DFT results

ZrPtNi2Pd2 in Imm2; SevenNet-l3i5 (machine-learned potential); cell volume per atom: 15.0 Å^3/atom
AuCu<sub>3</sub> in Pmmm, orthorhombic; PET-OMat-S (machine-learned potential); cell volume per atom: 13.4 Å^3/atom; vs observed: AuCu3 (Pm-3m): volume = 13.08 Å³/atom (diffraction)
Hf<sub>3</sub>N<sub>8</sub>WY<sub>3</sub> in R-3m, rhombohedral; MACE-MPA-0 (machine-learned potential); cell volume per atom: 13.2 Å^3/atom
Au<sub>2</sub>Cu in Pnma, orthorhombic; EAM (force field); cell volume per atom: 14.9 Å^3/atom